Calculated properties

We ran DFT-PBE on tetragonal Mg$_2$Ir$_5$NiC$_2$ (space group P4/mbm, tetragonal) and found that its unit-cell parameter a is 9.435 Å and its c-axis lattice parameter is 2.859 Å.
When TiMo (space group Pm-3m) is calculated with DFT-PBE, the average volume per atom is 16 A^3/atom.
We ran PET-MAD-S 1.6 (machine-learned potential) on monoclinic ordered GaP$_{0.5}$As$_{0.5}$ (space group C2, monoclinic) and found that its ΔE$_f$ is -0.5 eV per atom.
We ran DFT-PBEsol on orthorhombic Na$_2$GeO$_3$ (space group Cmc2$_1$, orthorhombic) (at 15 GPa) and found that its electron effective mass m* is 0.42 mₑ.
When hexagonal In$_2$GaAlO$_6$ (space group P$\bar{6}$m2, hexagonal) is calculated with HSE06@PBE, the calculated band-gap energy is 3.5 eV.
We ran rev-vdW-DF2 on SnZnSe2 (space group P-6m2) and found that its unit-cell parameter a is 4.008 Å, its c-axis lattice parameter is 17.89 Å, its ρ is 4.563 g/cm3 and its average nearest-neighbour interatomic distance is 2.563 Å.
When layered hexagonal AlN (+0.75% biaxial strain in the (10-10) plane) is calculated with DFT-r2SCAN, the strain energy E$_s$ is 1.149 meV per atom and the avg. in-plane stress (+ = tension) is 2.497 GPa.
We ran DFT-PBEsol on cubic ScSn$_2$ (space group Fd$\bar{3}$m, cubic) and found that its DOS within ~0.2 eV of E$_F$ is 1.212 states/eV per atom.
When rhombohedral MoSTe (space group R3m, rhombohedral) is calculated with DFT (LDA), the calculated minimum direct energy gap is 1.425 eV.
When hexagonal Pd$_3$Ru$_3$GeSi$_2$ (space group P$\bar{6}$, hexagonal) is calculated with MACE-MPA-0 (machine-learned potential), the lowest optical phonon frequency at Γ (imaginary shown as negative) is 75.72 cm-1.
When NbZrGe2Si8 (space group Amm2) is calculated with r2SCAN+SOC (remark: doubtful: it includes the strain energy of another functional's geometry), the ΔE$_f$ is 0.1 eV per atom.
When pyrophanite (MnTiO3) (space group R-3) is calculated with r2SCAN+rVV10, the net magnetic moment μ is 0.0 μ_B/atom.
When cubic AuZnGa (space group F$\bar{4}$3m, cubic) is calculated with DFT-r2SCAN (remark: without LO-TO splitting), the top zone-centre optical mode is 155 cm-1.
When CdZnSe2 (space group P3m1) (on the lattice of CdZnS2) is calculated with DFT-r2SCAN, the calculated minimum direct energy gap is 1.361 eV. Experimentally, unstrained CdZnSe2 (alloy, F-43m) has a band gap of 2.1 eV (experimental value quoted from Adachi's 2009 compilation).
We ran PBE+D3(BJ) on monoclinic WSeTe (space group Pm, monoclinic) and found that its average volume per atom is 23 A^3/atom.
When cubic CoPt (space group Pm$\bar{3}$m, cubic) is calculated with DFT-PBEsol (remark: without LO-TO splitting), the top zone-centre optical mode is 208 cm-1.
We ran DFT-PBEsol on rhombohedral MgMn$_4$S$_6$ (space group R$\bar{3}$, rhombohedral) (-3.6% biaxial strain in the (0001) plane) and found that its (0001) out-of-plane strain is 0.741 %.
We ran PBE+U on KEuHfNbO6 (space group F-43m) and found that its net magnetic moment μ is 0.7 μ_B/atom.
When orthorhombic Pb$_2$SnTiS$_6$ (space group Amm2, orthorhombic) is calculated with rSCAN, the electron effective mass m* is 1.14 mₑ.
We ran SevenNet-0 (machine-learned potential) on orthorhombic AgLiTa$_2$O$_6$ (space group Cmmm, orthorhombic) and found that its average volume per atom is 12 A^3/atom.
We ran DFT-PBE on triclinic MgCdZn$_2$O$_4$ (space group P1, triclinic) (P1 order with 60% unlike pairs) and found that its ΔE$_f$ is -1.6 eV per atom.
When tetragonal Cs$_3$CuF$_5$ (space group P4/mbm, tetragonal) (+3% uniaxial strain along [110]) is calculated with DFT-r2SCAN, the net magnetic moment μ is 0.1 μ_B/atom.
When ZrSi2-type HfSi$_2$ is calculated with DFT-r2SCAN, the DOS within ~0.2 eV of E$_F$ is 0.200 states/eV per atom.
We ran MACE-MPA-0 (machine-learned potential) on hexagonal CoSi (space group P6$_3$/mmc, hexagonal) and found that its average volume per atom is 15 A^3/atom.